compound & symmetry & case & method & remark & result & observed \\
\hline
K$_{14}$Fe$_2$O$_9$ & P1, no. 1 & - & PBE+U & - & formation energy from the elements -1.3 eV per atom & - \\
SiGeN$_2$O & Cc, no. 9 & +1% uniaxial strain along [100] & PBE & - & effective mass of electrons 0.42 m0 & - \\
As$_6$SSe$_4$Te$_4$ & - & 2D sheet, on the lattice of Sb6SSe4Te4 & PBEsol & doubtful: a control may not isolate what it is meant to, or may not be quite as described & effective mass of electrons 0.18 m0 & - \\
alpha-quartz GeO2 & P3221 & at 1.5 GPa & PBEsol & without LO-TO splitting & highest optical phonon frequency at Γ 898 cm^-1 & GeO2 (P3121) at ambient pressure: highest zone-centre phonon = 960 cm⁻¹ (Raman) \\
InPS$_2$Te$_2$ & C2, no. 5 & -3% biaxial strain in the (001) plane, other dimensions held & GW (G0W0@PBE) & - & computed E$_g$ (direct) 0.747 eV & - \\
ScBiFe2O6 & R3 & spins ferromagnetic & r2SCAN & doubtful: it includes the strain energy of another functional's geometry & formation energy from the elements -2.0 eV per atom & - \\
CdFeO$_2$ & Pmmm, no. 47 & - & PBE & - & net magnetic moment μ 0.0 μB/atom & - \\
CaB2PtO6 & R-3 & - & PBE & - & unit-cell parameter a 4.843 angstrom; c 16.21 angstrom; crystallographic density D$_x$ 5.337 g/cm³; mean nearest-neighbor separation 1.551 angstrom; shortest center-to-vertex distance in the Ca coordination polyhedron 2.383 angstrom; distance from calcium to the furthest atom in its first coordination sphere 2.383 angstrom & - \\
ordered Si$_{0.5}$Ge$_{0.5}$ & I$\bar{4}$m2, no. 119 & - & LDA (VWN) & - & D(E) averaged from about 0.2 eV below to about 0.2 eV above E$_F$ 0.363 states/eV per atom; mean magnitude of the group velocity on the Fermi surface 13.26 10⁵ m/s & - \\
Li2MnTi3O8 & R-3m & - & PBE+U & - & volume per atom 11 A^3/atom & - \\
In2PAs & P3m1 & P3m1 order with 17% unlike pairs & PET-MAD-S 1.6+D3(BJ) (machine-learned potential) & - & volume per atom 27 A^3/atom & - \\
ordered PtGe$_{0.5}$Si$_{0.5}$ & Pmma, no. 51 & +1% biaxial strain in the (001) plane & PBEsol & doubtful & strain energy E$_s$ 2.065 meV per atom & - \\
NiFe & R$\bar{3}$m, no. 166 & - & EAM (force field) & - & volume per atom 11 A^3/atom & NiFe (P4/mmm): volume = 11.49 Å³/atom (diffraction) \\
ordered Mg$_{0.5}$Zn$_{0.5}$O & Cm, no. 8 & +1% biaxial strain in the (010) plane & MACE-MPA-0 (machine-learned potential) & - & strain energy E$_s$ 1.382 meV per atom; average in-plane normal stress (+ tensile, − compressive) 1.812 GPa & - \\
LiAg & Pm$\bar{3}$m, no. 221 & on the lattice of MgAg & PET-MAD-S 1.6 (machine-learned potential) & without LO-TO splitting & highest optical phonon frequency at Γ 257 cm^-1 & - \\
KYS$_2$ & R$\bar{3}$m, no. 166 & +1.5% uniaxial strain along [11-20] & r2SCAN & - & hole effective mass (harmonic mean over directions) 0.623 m0; strain energy E$_s$ 1.424 meV per atom; uniaxial stress (tension positive) 1.213 GPa & - \\